{"formula": "(1 0 0) orthorhombic ZrAu₃ surface", "sg": "Pmmn", "case": "12.0 Å film", "xc": "DFT-r2SCAN", "mean distance to the nearest neighbour [Å]": 2.836, "distance between the film's outermost nuclei [Å]": 9.822, "shortest distance between two atoms [Å]": 2.787}
{"formula": "Sc3PtGa5", "sg": "P-62m", "xc": "DFT-PBEsol", "bulk modulus [GPa]": 111}
{"formula": "ZnAl4GeN6", "sg": "Cm", "case": "neutral N vacancy (site 3 of 4), 36-atom cell, from the pure elements", "xc": "MACE-MPA-0+D3(BJ) (machine-learned potential)", "defect formation energy [eV]": 3.46}
{"formula": "orthorhombic MgCu₂SiS₄", "sg": "Pmn2₁", "case": "Pd substituting for Si, 1 in 4", "xc": "vdW-DF-cx", "remark": "doubtful: it includes the strain energy of another functional's geometry", "substitution energy [eV]": 2.85}
{"formula": "GaAlN2", "case": "(010) film, about 8 Å thick", "xc": "DFT-r2SCAN", "ionization potential [eV]": 4.86}
{"formula": "B2 PtAl", "xc": "DFT-r2SCAN", "density of states within about 0.4 eV of the Fermi level [states/eV per atom]": 0.312, "shear modulus (Hill average) [GPa]": 37.42, "Young's modulus (Hill average) [GPa]": 105.9, "elastic constant C11 [GPa]": 216.6, "elastic constant C12 [GPa]": 201.7, "elastic constant C44 [GPa]": 92.09}
{"formula": "(1 1 0) tetragonal Ti₄WCo₃ surface", "sg": "P4/mmm", "case": "10.7 Å film", "xc": "BEEF-vdW", "work function [eV]": 4.39}
{"formula": "monoclinic Se₈TeO₃", "sg": "C2", "xc": "M06-2X", "median energy of the optical transitions [eV]": 6.493}
{"formula": "monoclinic Mg₂CdSe₃", "sg": "Cc", "xc": "DFT-r2SCAN", "volume [Å³ per atom]": 27.0}
{"formula": "orthorhombic TaNi₂Te₂", "sg": "Pnma", "xc": "MACE-MPA-0 (machine-learned potential)", "remark": "doubtful: it includes the strain energy of another functional's geometry", "energy of formation [eV per atom]": -0.38}
{"formula": "NaAlSe2", "sg": "I-42d", "case": "(110) surface, 4.7 Å film", "xc": "PBEsol+D3", "ionization potential [eV]": 5.35}
{"formula": "tetragonal MnCo₂Al₃", "sg": "P4/mmm", "xc": "DFT-r2SCAN", "remark": "doubtful", "density of states within about 0.2 eV of the Fermi level [states/eV per atom]": 0.387, "spin polarisation near the Fermi level [%]": -27.28, "shear modulus (Hill average) [GPa]": 101.2, "Young's modulus (Hill average) [GPa]": 239.1, "elastic constant C11 [GPa]": 202.0, "elastic constant C12 [GPa]": 85.25}
{"formula": "trigonal Mg₆IrPd₂", "sg": "P3̄m1", "case": "neutral Mg vacancy defect (next to 3 Ir, 7 Mg and 4 Pd), 36-atom cell, from the pure elements", "xc": "DFT-HSE06", "remark": "doubtful: it includes the strain energy of another functional's geometry", "defect formation energy [eV]": -0.05}
{"formula": "tetragonal CdZn₂SeTe₂", "sg": "I4̄m2", "case": "neutral Se vacancy defect, 30-atom cell", "xc": "DFT-r2SCAN", "mean outward shift of the defect site's first shell of neighbours [Å]": 0.106, "largest shift of a host atom [Å]": 0.802}
{"formula": "monoclinic RbCrSnSe₄", "sg": "Pm", "xc": "DFT-r2SCAN", "lattice constant a [Å]": 6.533, "lattice constant b [Å]": 3.851, "lattice constant c [Å]": 8.547}
{"formula": "(1 0 0) tetragonal RhPdAs surface", "sg": "P4/nmm", "case": "5.8 Å film", "xc": "DFT-r2SCAN", "work function [eV]": 4.71}
{"formula": "tetragonal Ta₂MoO₆", "sg": "P4₂/mnm", "xc": "PET-MAD-S 1.6 (machine-learned potential)", "elastic constant C44 [GPa]": 105.1, "Poisson's ratio (Hill average)": 0.293}
{"formula": "Ir2Si", "sg": "Fm-3m", "xc": "WC", "density of states within about 0.2 eV of the Fermi level [states/eV per atom]": 0.841, "mean Fermi velocity [10⁵ m/s]": 6.384}
{"formula": "trigonal In₅AlAs₅Sb", "sg": "P3m1", "case": "neutral As vacancy defect (site 1 of 5), 36-atom cell, from the pure elements", "xc": "DFT-PBEsol", "remark": "doubtful", "defect formation energy [eV]": 2.06}
{"formula": "KIrF₆", "case": "film, in (112̄0) orientation,, about 8 Å thick (on the ordered crystal's own axes), with Br for the outermost F", "xc": "HISS", "remark": "doubtful: the cells may be in different spin or electronic states, so their differences needn't come from the stated change", "ionization potential [eV]": 6.88}
{"formula": "monoclinic KCeSiS₄", "sg": "P2₁/m", "case": "N substituting for S (site 2 of 3), 12.5% N", "experimental value": "undoped KCeSiS4 (P21/m): optical gap 2.68 eV (powder, diffuse reflectance)", "xc": "DFT-HSE06", "remark": "doubtful", "computed widest gap near the Fermi level [eV]": 2.003}
{"formula": "(0 1 0) orthorhombic W₄Mo₄Cr surface", "sg": "Fmmm", "case": "14.0 Å film", "xc": "DFT-r2SCAN", "work function [eV]": 4.29}
{"formula": "(1 0 0) orthorhombic CdZnS₂ surface", "sg": "Pmn2₁", "case": "3.9 Å film", "xc": "vdW-DF-C09", "ionization potential [eV]": 6.28}
{"formula": "orthorhombic InS", "experimental value": "band gap 1.9 eV (single crystal, 300 K, optical measurements)", "xc": "PBE0-1/3", "computed band gap [eV]": 2.72}